hexagonal nickel nitride, +3% equibiaxial strain in (10-10) by r2SCAN → lattice constant c 4.369 Å, density 7.987 g/cm³, mean distance to the nearest neighbour 1.868 Å, shortest distance from Ni to its first shell of neighbours 1.868 Å, longest distance from Ni to its first shell of neighbours 1.895 Å, strain normal to the (10-10) plane -2.972 % [observed: unstrained Ni3N (hexagonal, P6322): a = 4.616, c = 4.298 Å, density 7.66 g/cm³]
Ti2CoCuAl4 (R-3m), +1% equibiaxial strain in (11-20) by r2SCAN → lattice constant c 20.93 Å, density 4.790 g/cm³, mean distance to the nearest neighbour 2.515 Å, shortest distance from Cu to its first shell of neighbours 2.693 Å, longest distance from Cu to its first shell of neighbours 2.926 Å, strain normal to the (11-20) plane -1.297 %
Sc2InGaO6 (R3), under uniaxial strain of +1.5% in the [11-20] direction by r2SCAN → lattice constant c 14.15 Å, density 5.312 g/cm³, mean distance to the nearest neighbour 2.030 Å, shortest distance from Sc to its first shell of neighbours 2.055 Å, longest distance from Sc to its first shell of neighbours 2.212 Å, mean transverse strain -0.502 %
Li2TlCl5 (I4mm) by HSE06 (remark: doubtful: two programs disagree under PBEsol) → lattice constant c 12.95 Å
Nb9AsO25 (P4/n), under uniaxial strain of -3% in the [110] direction by HSE06 → lattice constant c 3.848 Å, density 4.708 g/cm³, mean distance to the nearest neighbour 1.817 Å, shortest distance from Nb to its first shell of neighbours 1.766 Å, longest distance from Nb to its first shell of neighbours 2.300 Å, mean transverse strain 0.764 %
Ag3TaSSe3 (R3m), +1% equibiaxial strain in (11-20) by HSE06 → lattice constant c 11.20 Å, density 5.188 g/cm³, mean distance to the nearest neighbour 2.455 Å, shortest distance from Se to its first shell of neighbours 2.452 Å, longest distance from Se to its first shell of neighbours 2.679 Å, strain normal to the (11-20) plane -0.902 %
MgIrLi2 (I4/mmm) by PBEsol (remark: doubtful) → lattice constant c 7.938 Å
Nb11Ta (Cmmm), at a pressure of 6 GPa by r2SCAN → lattice constant c 6.534 Å, density 9.537 g/cm³, mean distance to the nearest neighbour 2.813 Å, change in volume -3.165 %
CdPb4S5 (I4/mmm), under uniaxial strain of -2% in the [100] direction by HSE06 → lattice constant c 29.39 Å, density 7.173 g/cm³, mean distance to the nearest neighbour 2.731 Å, shortest distance from S to its first shell of neighbours 2.603 Å, longest distance from S to its first shell of neighbours 3.293 Å, mean transverse strain 0.582 %
Ti4WCu3 (P4/mmm), -4.5% equibiaxial strain in (100) by r2SCAN → lattice constant c 11.60 Å, density 8.107 g/cm³, mean distance to the nearest neighbour 2.663 Å, shortest distance from Cu to its first shell of neighbours 2.639 Å, longest distance from Cu to its first shell of neighbours 3.343 Å, strain normal to the (100) plane 6.748 %
KTlInTiCl6 (R3), -1% equibiaxial strain in (11-20) by HSE06 → lattice constant c 17.31 Å, density 3.350 g/cm³, mean distance to the nearest neighbour 2.655 Å, shortest distance from K to its first shell of neighbours 3.183 Å, longest distance from K to its first shell of neighbours 3.306 Å, strain normal to the (11-20) plane 1.010 %
Hg3Zn2S5 (R3m), -1% equibiaxial strain in (11-20) by HSE06 → lattice constant c 49.54 Å, density 6.368 g/cm³, mean distance to the nearest neighbour 2.434 Å, shortest distance from S to its first shell of neighbours 2.325 Å, longest distance from S to its first shell of neighbours 2.536 Å, strain normal to the (11-20) plane 0.987 %
Mo10B4AsP (I422), -1% uniaxial strain along [100] by r2SCAN → lattice constant c 11.20 Å, density 9.170 g/cm³, mean distance to the nearest neighbour 2.270 Å, shortest distance from As to its first shell of neighbours 2.583 Å, longest distance from As to its first shell of neighbours 2.800 Å, mean transverse strain 0.339 %
lithium aluminum selenide (I-42d) by PBEsol (remark: doubtful) → lattice constant c 10.69 Å
C4H8N2O4 (C2/m), at 2 GPa by HSE06+D3 (remark: doubtful: two programs disagree under rVV10) → lattice constant c 3.942 Å [observed: C4H8N2O4 (C2/m): a = 8.205, b = 10.506, c = 4.146 Å (X-ray diffraction, on the paper's own axes)]
stannite copper cadmium tin selenide, under uniaxial strain of -2% in the [100] direction by r2SCAN → lattice constant c 11.56 Å, density 5.713 g/cm³, mean distance to the nearest neighbour 2.469 Å, shortest distance from Cu to its first shell of neighbours 2.418 Å, longest distance from Cu to its first shell of neighbours 2.419 Å, mean transverse strain 0.818 % [observed: unstrained Cu2CdSnSe4 (tetragonal, I-42m): c = 11.39 Å, density 5.77 g/cm³ (calculated from lattice parameters, X-ray)]